formula & symmetry & theory & bulk modulus [GPa] & measured \\
\hline
tetragonal AlZr$_{3}$ & I4/mmm, tetragonal & r2SCAN & 99 & - \\
cubic WTi$_{7}$N$_{8}$ & Fm$\bar{3}$m, cubic & r2SCAN & 309 & - \\
trigonal Bi$_{4}$GeSe$_{4}$ & P$\bar{3}$m1, trigonal & r2SCAN+D4 & 38 & - \\
triclinic Ga$_{2}$Si$_{2}$O$_{7}$ & P$\bar{1}$, triclinic & r2SCAN & 137 & - \\
orthorhombic CrInCdS$_{4}$ & Imma, orthorhombic & r2SCAN & 79 & - \\
cubic Zn$_{7}$MgTe$_{8}$ & F$\bar{4}$3m, cubic & r2SCAN+rVV10 & 50 & - \\
trigonal Co$_{8}$H & P$\bar{3}$m1, trigonal & r2SCAN & 215 & - \\
Ca6VO8 & Fm-3m & r2SCAN & 116 & - \\
monoclinic V$_{2}$HfO$_{6}$ & C2/m, monoclinic & r2SCAN+U & 77 & - \\
zinc-blende ZnTe & - & r2SCAN & 50 & bulk modulus 51 GPa \\
sulvanite copper niobium sulfide & - & r2SCAN & 43 & - \\
magnesium aluminum oxide spinel & - & r2SCAN & 201 & bulk modulus 196.9 GPa (spinel, single crystal, 298 K, adiabatic) \\